DFT results

Crystal & Symmetry & Case & Theory & Volume [Å³/atom] & measured \\
\hline
B2 NiAl & Pm-3m & -1% uniaxial strain along [111] & DFT (PBEsol) & 11.7 & unstrained NiAl (Pm-3m): volume 11.96 Å³/atom (diffraction) \\